Simulation summary

Calculations on the BaMnO2(0001) surface in P3121, No. 152 with RPBE yield an adsorption energy of H by RPBE of -0.53 eV.

Calculations on Tl2Ge7S8 in P21/c with vdW-DF3-opt2 yield a density of 5.11 g/cm³ and an energy above competing phases of 34 meV/atom.

Calculations on O3SnZr in R-3, No. 148 with G0W0 with spin-orbit coupling yield a computed band gap of 3.66 eV.

With DFT-r2SCAN, we obtain for In2S2Se in R-3m, No. 166 a density of 5.08 g/cm³, an energy above competing phases of 45 meV/atom and a cohesive energy of 3.34 eV/atom.

With r2SCANh, we obtain for Tl2Cu7Mg16Al7Se32 in Amm2 a computed band gap of 1.29 eV.

Calculations on BaIn2Te2 in R-3m, No. 166 with the study of doping limits (r2SCAN, against HSE06's band edges) yield a p-type doping limit above the valence-band top of -0.46 eV and a n-type doping limit below the conduction-band bottom of 1.11 eV.

With r2SCAN+rVV10, we obtain for In2RaTe4 in Cccm, No. 66 a bulk modulus of 22 GPa.

Calculations on the (001) surface of Fe2Pt3Bi in I4/mmm with DFT-r2SCAN yield a surface energy of 0.16 J/m2.

Calculations on S vacancy in LiCuCdGeS4 in Pc with the study of a defect in HSE06 (with r2SCAN's lattice and size correction) yield a distance of the anion vacancy's deepest level from a band edge, by HSE06 of 0.49 eV and a defect's donor level by HSE06, below the conduction-band bottom of 1.93 eV.

Calculations on Be2SiO4 (beryllium silicate) in R-3, No. 148 with DFT-r2SCAN yield an electronic permittivity by r2SCAN of 2.74.

With DFT-r2SCAN, we obtain for the (0001) surface of Y3O2 in P63/mmc a surface energy of 0.69 J/m2.

With DFT-r2SCAN, we obtain for AuNaO8S2 in P21/c, No. 14 a volume of 13.7 Å³/atom. Measurements on it find a volume of 13.67 Å³/atom (diffraction).

With DFT-r2SCAN, we obtain for the LaMoNO5Sr2(110) surface in Cmc21, No. 36 a surface energy of 0.55 J/m2.

With DFT-r2SCAN, we obtain for Hf3CBi in Cmcm a density of 13.35 g/cm³, an energy above competing phases of 0 meV/atom, a cohesive energy of 6.38 eV/atom and a states at Fermi level of 0.40 per eV per atom.

Calculations on matlockite-type bismuth oxide iodide with DD-r2SCANH with spin-orbit coupling yield an excess of the least direct gap over the band gap by DD-r2SCANH of 0.07 eV.

Calculations on Cu2Mo4O13 in P-1, No. 2 (no spin) with DFT-r2SCAN yield a volume of 13.9 Å³/atom.

With DFT-r2SCAN, we obtain for the (20-21) surface of wurtzite MgTe in P63mc (remark: may be polar) a surface energy of 0.49 J/m2.

With r2SCAN+U ΔSCF, scaled to measurement, we obtain for BCaClN2Sr in Pnma, No. 62 an estimated energy of Ce³⁺'s lowest 4f-5d absorption of 2.77 eV.

Calculations on Cs2Pt in P63/mmc with r2SCAN+rVV10 yield a volume of 36.0 Å³/atom.

With DFT-r2SCAN, we obtain for SrO (strontia) in P-3m1, No. 164 a formation energy of -2.95 eV/atom. In experiments on SrO (NaCl type, Fm-3m), the formation enthalpy is -141.1 kcal/mol.

Calculations on the Bi5Er8Pb3Te24(001) surface in Cm, No. 8 with RPBE yield an adsorption energy of CO by RPBE of -0.01 eV, an adsorption energy of COOH by RPBE of 0.11 eV and an adsorption energy of CO less that of COOH by RPBE of -0.12 eV.

With DFT-r2SCAN, we obtain for Na2S2O7 (sodium disulfate) in P-1, No. 2 a density of 2.64 g/cm³, an energy above competing phases of -89 meV/atom and a cohesive energy of 4.29 eV/atom. As measured, Na2S2O7 (P-1) has a density of 2.658 g/cm³.

With DFT-r2SCAN, we obtain for K5Nb12O32 in P2/m a mean surface energy of the equilibrium shape of 0.39 J/m², a share of the equilibrium shape on its main form of face of 64 %, a flatness of the equilibrium shape of 3.14, an elongation of the equilibrium shape of 1.2, a sphericity of the equilibrium shape of 0.69 and a formation energy of a 5 nm particle of -2.759 eV per atom.

With DFT-r2SCAN, we obtain for As7Li2Te12 in Cm, No. 8 a volume of 28.4 Å³/atom.

Calculations on BiO4Ti2 in Cc, No. 9 with DFT-r2SCAN yield a computed band gap of 0.00 eV.

Calculations on Tl3VO4 (thallium(I) orthovanadate) in Imm2, No. 44 with r2SCAN+rVV10 yield a volume of 18.9 Å³/atom.

With DFT-r2SCAN, we obtain for RbBaAu3 in Cmcm a net magnetic moment of 0.00 μB/atom.

Calculations on a neutral O vacancy defect (VO) in LiO8Ti4Zn in F-43m, No. 216 (O-rich) with DFT-r2SCAN yield a formation energy of 4.98 eV.

Calculations on Ge2I24Mn13 in P-31c, No. 163 with r2SCAN+U+rVV10 yield a computed band gap of 1.70 eV.

Calculations on CsIr2La2Si7 in Cmcm, No. 63 with DFT-r2SCAN (remark: with spin-orbit coupling) yield an energy above competing phases of 71 meV/atom.

With G0W0 with spin-orbit coupling, we obtain for Zn2AlSbSe2 in C222 a computed band gap of 1.73 eV.

Calculations on Ti2MoCo6Ni3 in R3m with DFT-r2SCAN yield a bulk modulus of 217 GPa.